Calculated properties

When ScN (Fm-3m) is measured, the volume is 11.46 Å³/atom (diffraction). With LDA, we obtain for B1 ScN a cell volume per atom of 11 Å³ per atom. Calculations on Ge4 S1 Se3 (Cc) with rev-vdW-DF2 yield a hole effective mass (harmonic mean over directions) of 0.646 mₑ and an energy relative to the Pm ordering of -0.480 meV per atom. Calculations on the zirconium beryllium silicide ZrBeSi (P6_3/mmc) with LDA yield a cell volume per atom of 14 Å³ per atom. With PBE, we obtain for the zinc manganese selenide ZnMn2Se4 (Fd-3m) a cell volume per atom of 22 Å³ per atom. With PBEsol, we obtain for the zinc gallium aluminum oxide ZnGaAlO4 (Imma) (under biaxial strain of -1.2% in the (001) plane) a largest Ga–ligand distance in the first coordination shell of 2.012 Å and a strain along the (001) plane normal of 1.368 %. With PBEsol, we obtain for Pb1 Se1 Sn1 Te1 (R3m) (ε_biax = -3.6% in the (0001) plane, all other strains zero) a min. optical phonon freq. at Γ (imag. as negative) of 68.17 1/cm. Calculations on the iridium vanadium oxide Ir3VO8 (Cmmm) (fixed Nb3VO8 cell) with PBE yield a N(E) within ~0.4 eV of EF of 0.559 states/eV per atom and a spin polarization near EF of 18.59 %. With MACE-MPA-0 (machine-learned potential), we obtain for Cd3 Pb3 S5 Se1 (P3m1) a heat of formation of -0.5 eV/atom. Calculations on the cadmium magnesium sulfide CdMgS2 (P-6m2) with rVV10 yield a heat of formation of -0.9 eV/atom. With LDA, we obtain for Ti2S3Se (P3m1) (-1.6% biaxial strain in the (0001) plane) a N(E) within ~0.2 eV of EF of 0.289 states/eV per atom. With PBEsol, we obtain for Ag2 Ba2 Bi1 P1 (P-6m2) (ε_biax = +1.5% in the (11-20) plane, all other strains zero) a mean in-plane stress σ∥ (positive = tensile) of 1.411 GPa. With PBEsol, we obtain for the scandium gallium aluminum oxide Sc2GaAlO6 (R3) ([0001]–[1-100] shear strain: +0.75%) a theoretical Eg (direct) of 4.520 eV. In experiments on Co (cubic close-packed (fcc), nanocrystalline, Fm-3m), the ordered moment is 1.8 μB (film, 21.6 nm, for Co, 300 K, SQUID magnetometry). Calculations on face-centered cubic Co with PW91 yield a N(E) within ~0.2 eV of EF of 1.187 states/eV per atom, an average Fermi velocity of 3.703 10⁵ m/s, a spin polarization near EF of -73.98 % and a largest on-site spin moment of 1.714 μ_B. Calculations on intermetallic Au9In2Sn (P-3m1) with RPBE yield a N(E) within ~0.4 eV of EF of 0.325 states/eV per atom. With SCAN, we obtain for Li1 O8 S2 Y1 (Amm2) (under 10 GPa) a theoretical band gap of 6.0 eV. Calculations on S3 Se7 Sn5 (Cm) with PBE+D3(BJ) yield an a-axis lattice constant of 23.03 Å, a b lattice parameter of 3.793 Å, a unit-cell edge length c of 8.855 Å, a ρ of 5.560 g/cm3, a mean nearest-neighbour distance of 2.657 Å and a β angle of the conventional unit cell of 106.4 °. When GeSe (Pnma) is measured, the band gap is 1.1 eV (orthorhombic distorted rocksalt). Calculations on alpha-GeSe (Pnma) with GW (G0W0 from PBEsol) yield a theoretical band gap of 1.1 eV. Calculations on C2 Ca1 K2 O6 (R-3m) (under biaxial strain of -3% in the (10-10) plane) with PBEsol yield an elastic strain energy of 8.692 meV per atom and a mean in-plane stress σ∥ (positive = tensile) of -3.305 GPa. Calculations on a sheet of CoBr2 with HSE06 yield a theoretical band gap of 3.5 eV. With MACE-MPA-0 (machine-learned potential), we obtain for the calcium iron selenide CaFe2Se4 (Fd-3m) (remark: not the ground state) a heat of formation of -0.5 eV/atom. Calculations on the iron cobalt oxide FeCoO2 (P3m1) (+0.75% axial strain in the [0001] direction) with PBEsol yield a cell volume per atom of 9 Å³ per atom. With LDA, we obtain for the magnesium cadmium telluride MgCdTe2 (R3m) a heat of formation of -0.6 eV/atom. With rigid-ion Morse (force field), we obtain for perovskite MgGeO3 (Pnma) (+1.5% axial strain in the [001] direction) an elastic strain energy of 1.988 meV per atom and a uniaxial stress (+ tensile, − compressive) of 4.483 GPa. Calculations on S2 Se1 Te3 Zn6 (P31m) (under biaxial strain of +1.6% in the (0001) plane) with Stillinger-Weber (force field) yield an elastic strain energy of 6.539 meV per atom and a mean in-plane stress σ∥ (positive = tensile) of 2.579 GPa. Calculations on Cd4 Se1 Te3 (P-43m) (under biaxial strain of -1.5% in the (111) plane) with Stillinger-Weber (force field) yield an elastic strain energy of 4.077 meV per atom and a mean in-plane stress σ∥ (positive = tensile) of -1.369 GPa. As measured, unstrained Al (Fm-3m) has a volume of 16.60 Å³/atom (diffraction). With r2SCAN, we obtain for dhcp Al (P6_3/mmc) (under biaxial strain of +3% in the (0001) plane) a cell volume per atom of 16 Å³ per atom. Calculations on B2 TiNi (Pm-3m) (under 7.5 GPa) with PBEsol yield a N(E) within ~0.2 eV of EF of 1.319 states/eV per atom, an average Fermi velocity of 3.587 10⁵ m/s and an enthalpy relative to the P-6m2 phase of -261.3 meV per atom. Calculations on MgZn5S6 (R3) with SevenNet-0 (machine-learned potential) (remark: without LO-TO splitting) yield a highest Γ-point phonon frequency of 321 1/cm. Calculations on TaSe2 (P63/mmc) (on the lattice of TaS2) with PBE+D3(BJ) yield a mean nearest-neighbour distance of 2.552 Å and a ⟨d⟩ from the Se site to its 3 NNs of 2.552 Å. With PBE, we obtain for the cobalt gold selenide CoAuSe4 (P2_1/c) (under biaxial strain of +1% in the (001) plane) a cell volume per atom of 20 Å³ per atom. Calculations on B7 N8 Sb1 (P-6m2) (fixed AlB7N8 cell) with r2SCAN+D3(BJ) yield a N(E) within ~0.4 eV of EF of 0.062 states/eV per atom. Calculations on Ge1 Hf1 O4 (P-4m2) with revPBE yield a CBM effective mass of 0.26 mₑ.